Computed values

Formula & Space group & Method & Result & experimental value \\
\hline
GaBNP & Pmc2₁, #26 & r²SCAN0 & computed band gap 2.2 eV & - \\
WMoS₄ & P6̄m2, #187 & rVV10 & computed band gap 0.8 eV & WMoS4 (alloy, P63/mmc): band gap 1.4 eV (photoluminescence at ambient conditions) \\
Mg₂Zn₂CdO₅ & Cm, #8 & r2SCAN & electron effective mass 0.26 electron masses & - \\
Hf2Se4Br3Cl & P1 & rVV10 & volume 27 Å³ per atom & - \\